Formula & Space group & System & Method & Remark & Result & measured \\
\hline
rock-salt barium monoxide & - & - & DFT (PBEsol) & - & mean atomic volume 21 Å³/atom & - \\
monoclinic Zn$_{4}$Se$_{2}$STe & Pm, No. 6 & +1.5% biaxial strain in the (010) plane & PBE+D4 & - & theoretical bandgap energy 0.6 eV & - \\
SnGeO4 & Cmmm & -1% biaxial strain in the (001) plane & PET-OMat-S (machine-learned potential) & - & softest optical mode frequency at q = 0 (negative if unstable) 100.9 cm⁻¹ & - \\
trigonal WMoS$_{2}$Se$_{2}$ & P3m1, No. 156 & - & DFT (PBEsol) & doubtful: it includes the strain energy of another functional's geometry & formation enthalpy -0.8 eV atom⁻¹ & - \\
Zr2TiPdSi4 & Pm & +1.5% uniaxial strain along [001] & MACE-MPA-0 (machine-learned potential) & - & mean atomic volume 16 Å³/atom & - \\
InAl2N3 & Cc & -0.75% biaxial strain in the (010) plane & DFT (PBEsol) & - & mean atomic volume 12 Å³/atom & - \\
trigonal In$_{3}$B$_{3}$N$_{5}$As & P3m1, No. 156 & - & rev-vdW-DF2 & - & mean atomic volume 12 Å³/atom & - \\
monoclinic SnZrS$_{2}$Se$_{2}$ & Pm, No. 6 & +3.6% biaxial strain in the (100) plane, other dimensions held & hybrid DFT (HSE06) & - & theoretical E$_{g}$ (direct) 1.041 eV & - \\
fcc cobalt & - & +0.5% uniaxial strain along [111] & DFT (PBE) & - & mean density of states in a window of roughly ±0.2 eV centred on E$_{F}$ 1.176 states/eV per atom; mean Fermi velocity ⟨v$_{F}$⟩ 3.732 10⁵ m/s; spin polarisation near the Fermi level -73.72 %; largest atomic spin magnetic moment 1.740 μB; total energy per atom referenced to zero strain 0.323 meV atom⁻¹; applied uniaxial stress (σ > 0 for tension) 1.829 GPa & Co (cubic close-packed (fcc), nanocrystalline, Fm-3m): ordered moment = 1.8 μB (film, 21.6 nm, for Co, 300 K, SQUID magnetometry) \\
hexagonal zirconium monocarbide & P6$_{3}$mc, No. 186 & -1% biaxial strain in the (0001) plane & PET-MAD-S 1.6 (machine-learned potential) & - & total energy per atom referenced to zero strain 1.654 meV atom⁻¹; mean in-plane normal stress in the tension-positive convention -1.684 GPa & - \\
orthorhombic ZrSnSe$_{4}$ (zirconium tin selenide) & Imma, No. 74 & - & DFT (PBE) & - & mean density of states in a window of roughly ±0.4 eV centred on E$_{F}$ 0.278 states/eV per atom & - \\
orthorhombic SrCu$_{2}$TiSe$_{4}$ (strontium copper titanium selenide) & Ama2, No. 40 & - & PET-OMAD-S (machine-learned potential) & - & formation enthalpy -0.9 eV atom⁻¹ & - \\
orthorhombic B$_{2}$NP & Amm2, No. 38 & at 2 GPa & rVV10 & doubtful & harmonic average of the effective mass of holes over crystal directions 0.488 m₀ & - \\
monoclinic Co$_{2}$Pd$_{3}$Ni$_{3}$Ge$_{8}$ (cobalt palladium nickel germanide) & Pm, No. 6 & +0.8% biaxial strain in the (100) plane & SevenNet-0 (machine-learned potential) & - & total energy per atom referenced to zero strain 0.487 meV atom⁻¹; mean in-plane normal stress in the tension-positive convention 0.673 GPa & - \\
tetragonal YInN$_{2}$ (yttrium indium nitride) & P4/mmm, No. 123 & -2% uniaxial strain along [110] & DFT (PBE) & - & total energy per atom referenced to zero strain 4.382 meV atom⁻¹; applied uniaxial stress (σ > 0 for tension) -4.985 GPa & - \\
HfSTe & - & sheet, -0.5% biaxial strain in its plane & hybrid DFT (HSE06) & doubtful: the gap is so narrow that the bands may be crossed or inverted & theoretical E$_{g}$ (direct) 1.009 eV & - \\
beta-gallia & - & +0.75% biaxial strain in the (010) plane & DFT (PBEsol) & - & unit cell dimension a 12.37 Å; cell parameter along the b axis 3.037 Å; c-axis lattice parameter 5.857 Å; calculated density 5.822 g/cm3; average nearest-neighbor distance 1.874 Å; shortest Ga–X distance (X in the first shell) 1.844 Å & Ga2O3 (beta (monoclinic), C2/m): a = 12.214, b = 3.037, c = 5.798 Å (on the paper's own axes); unstrained Ga2O3 (beta, C2/m): density = 5.88 g/cm³ \\
RuNiGe2 & P21/m & +1.2% biaxial strain in the (001) plane & DFT-LDA & - & mean atomic volume 14 Å³/atom & - \\
ordered Mo$_{0.5}$W$_{0.5}$Te$_{2}$ & - & 2D form, +0.75% biaxial strain in its plane & PET-MAD-S 1.6 (machine-learned potential) & without LO-TO splitting & maximum zone-center phonon frequency (no LO-TO splitting) 274 cm⁻¹ & - \\
cubic W$_{4}$Mn$_{2}$B (tungsten manganese boride) & Fd$\bar{3}$m, No. 227 & - & DFT (PBE) & - & net spin moment 0.4 μB per atom & - \\
Pb3AsPO8 & R3m & at 8 GPa & PBE0@PBE & - & theoretical E$_{g}$ (direct) 5.375 eV & - \\
orthorhombic BeCd$_{2}$HgS$_{4}$ (beryllium cadmium mercury sulfide) & Pmm2, No. 25 & - & DFT (PBEsol) & - & bulk modulus K 66 GPa & - \\
orthorhombic Bi$_{4}$O$_{4}$TeSe & Cmmm, No. 65 & +2% uniaxial strain along [010], other dimensions held & DFT (r2SCAN) & - & total energy per atom referenced to zero strain 2.377 meV atom⁻¹; applied uniaxial stress (σ > 0 for tension) 2.191 GPa & - \\
trigonal HfTeSe & P$\bar{3}$m1, No. 164 & +2.25% shear strain between [1-100] and [11-20] & PBE+D3(BJ) & - & mean density of states in a window of roughly ±0.4 eV centred on E$_{F}$ 0.238 states/eV per atom; total energy per atom referenced to zero strain 1.760 meV atom⁻¹; shear stress 0.935 GPa & - \\
ThCr2Si2-type Pd$_{2}$LaAs$_{2}$ & - & - & SevenNet-l3i5 (machine-learned potential) & - & mean atomic volume 20 Å³/atom & - \\
tetragonal ordered Mg$_{0.5}$Cd$_{0.5}$S & I$\bar{4}$2d, No. 122 & - & DFT (PBEsol) & - & static dielectric constant 8 & - \\
monoclinic ordered MoS$_{1.25}$Se$_{0.75}$ & Cm, No. 8 & - & PBE+D2 & - & theoretical bandgap energy 0.7 eV & - \\
rhombohedral NaLuMn$_{6}$O$_{8}$ (sodium lutetium manganese oxide) & R3, No. 146 & - & PBE+U & - & unit cell dimension a 7.313 Å; c-axis lattice parameter 12.62 Å & - \\
tetragonal SnCsI$_{2}$Br & P4/mmm, No. 123 & +1.6% biaxial strain in the (001) plane & revPBE & - & softest optical mode frequency at q = 0 (negative if unstable) -63.45 cm⁻¹ & - \\
rhombohedral Mg$_{2}$CdZn$_{5}$Se$_{8}$ (magnesium cadmium zinc selenide) & R3m, No. 160 & - & DFT (PBEsol) & - & theoretical E$_{g}$ (direct) 1.089 eV & - \\
tetragonal Li$_{2}$InSb (lithium indium antimonide) & P4/mmm, No. 123 & - & DFT (PBEsol) & - & formation enthalpy -0.4 eV atom⁻¹ & - \\
orthorhombic GaInNAs & Pmm2, No. 25 & -2% biaxial strain in the (100) plane & DFT (PBEsol) & - & mean density of states in a window of roughly ±0.2 eV centred on E$_{F}$ 0.186 states/eV per atom; mean Fermi velocity ⟨v$_{F}$⟩ 3.946 10⁵ m/s; mean in-plane normal stress in the tension-positive convention -2.768 GPa & - \\